compound	space group	case	theory	remark	result	expt.
ordered Ba0.5Sr0.5F	R-3m, #166	-	PET-MAD-S 1.6 (machine-learned potential)	-	compression modulus 36 GPa	-
W8Ge2GaSi13	I4mm, #107	near pair	rev-vdW-DF2	-	DOS within ~0.4 eV of EF 0.205 states/eV per atom	-
BaSiF6	R-3m, #166	-	r2SCAN+SOC	doubtful: it includes the strain energy of another functional's geometry	heat of formation -3.84 eV per atom	formation enthalpy = -2894 kJ/mol (298 K)
In4AlN3P2	R3m, #160	(11-20) surface plane, 5.5 Å thick	HISS+SOC	-	calculated bandgap energy 1.63 eV	-
Sr6S5Se	C2/m, #12	Ba substituting for Sr (site 1 of 2), 1 out of 24	r2SCAN	-	calculated max. energy gap near EF 2.840 eV; calculated ε(lowest unoccupied) − ε(highest occupied) 2.840 eV	-
Cd4SeSPo2	I-4	-	r2SCAN-L	doubtful: the gap is so narrow that the bands may be inverted	mh* (harmonic average over directions) 0.070 m_e	-
Co3Ag2Cu2	I4mm, #107	(100) surface plane, 4.0 Å thick	PBEsol	-	surface energy σ 1.87 J m⁻²	-
ZnGa8Al2	Cmmm, #65	-	PBEsol	-	DOS within ~0.4 eV of EF 0.377 states/eV per atom	-
AuAgSb	F-43m, #216	(110) surface plane, 4.5 Å thick	r2SCAN	-	mean NN distance 2.729 angstrom; height difference between the highest and lowest nuclei in the film 2.328 angstrom; shortest interatomic distance 2.725 angstrom	-
LaYSbO2	I4mm, #107	C substituting for O, 1 out of 10	HSE06	-	DOS within ~0.4 eV of EF 0.235 states/eV per atom	-
AgAuS2	P-1, #2	Zn substituting for Ag, 1 out of 9	PET-OMAD-S (machine-learned potential)	-	substitution energy E_sub -0.67 eV	-
ordered AlP0.5As0.5	Pca21, #29	-	sX-LDA	-	calculated direct gap Eg,dir 1.003 eV	-
Lu4Zr3TiO14	R-3m, #166	-	MACE-MPA-0 (machine-learned potential)	-	cell volume per atom 12.6 Å^3/atom	-
W5Cr3N8	P3m1, #156	Ti substituting for Cr (site 1 of 3), 8.33% Ti doping	HISS	-	M_tot per cell 21.35 Bohr magnetons; highest spin moment of any atom 2.207 Bohr magnetons	-
Sr2Sb2Te	I4/mmm, #139	(101) surface plane, 4.2 Å thick	PBEsol	-	surface energy σ 0.42 J m⁻²	-
anti-bixbyite Mg3N2	-	Mn substituting for Mg, 1 out of 24	MS-PBEl	-	M_tot per cell 5 Bohr magnetons; highest spin moment of any atom 4.192 Bohr magnetons	-
TiTaNb2C3	R3m, #160	-	PET-OMat-S (machine-learned potential)	-	G_Hill 101.6 GPa; polycrystalline Young's modulus (Hill) 266.2 GPa; single-crystal elastic constant C11 416.8 GPa; single-crystal elastic constant C12 126.8 GPa; single-crystal elastic constant C13 152.4 GPa; single-crystal elastic constant C33 401.6 GPa	-
Cd2Sc3Ag	P4/mmm, #123	-	PBEsol	-	cell volume per atom 20.6 Å^3/atom	-
Li2SiO3	Cmc21, #36	(110) surface plane, 9.3 Å thick	r2SCAN	-	surface energy σ 1.08 J m⁻²	-
rock-salt ScSe	Fm-3m, #225	N substituting for Se, 1 out of 16	PET-OMat-S (machine-learned potential)	-	substitution energy E_sub -0.45 eV	-
LaRhAl11	P-1, #2	neutral Al-site vacancy (next to 8 Al and 2 Rh), cell size N_atoms = 26	MS1	-	DOS within ~0.4 eV of EF 0.383 states/eV per atom	-
La2Ni2Ga	P4/mbm	(100) surface, 3.6 Å film	LDA	-	E_vac − EF 2.58 eV	-
Hf3Al2	P42/mnm, #136	-	r2SCAN	-	cell volume per atom 19.6 Å^3/atom	-
La2Sc2Ge2N	I4/mmm, #139	(100) surface plane, 10.9 Å thick	HSE06	-	E_vac − EF 3.10 eV	-
Y2Pd2Ga3	C2/m	neutral Ga vacancy (6-fold site), 28-atom cell, from the pure elements	r2SCAN	-	defect formation enthalpy ΔHf 1.91 eV	-
InGaN2	Amm2	neutral N vacancy (site 4 of 5), 32-atom cell	HSE06	-	calculated max. energy gap near EF 1.918 eV; calculated ε(lowest unoccupied) − ε(highest occupied) 0.000 eV	In0.5Ga0.5N (alloy, wurtzite, P63mc): band gap = 1.75 eV (film, 295 K, optical absorption)
ZrV2B2	I4/mmm, #139	(100) surface plane, 10.2 Å thick	PBEsol	-	DOS within ~0.2 eV of EF 0.679 states/eV per atom	-
La3YO6	Cm, #8	-	r2SCAN	-	mixing energy relative to La2O3 and Y2O3 in the P-3m1 structure 19.90 meV per atom	-
BaMnP	P4/nmm, #129	(100) surface plane, 9.4 Å thick	PBEsol+DMFT	-	calculated bandgap energy 0.00 eV	-
V2CrMn	P4/mmm	Mo substituting for Cr, 1 in 8	r2SCAN	-	DOS within ~0.4 eV of EF 0.611 states/eV per atom	-
La2CuZnSi2	P-6m2, #187	-	HSE06	doubtful: it includes the strain energy of another functional's geometry	heat of formation -0.68 eV per atom	-
Au5Zn2	C2/c, #15	(100) surface plane, 12.7 Å thick	r2SCAN+SOC	-	DOS within ~0.2 eV of EF 0.332 states/eV per atom	-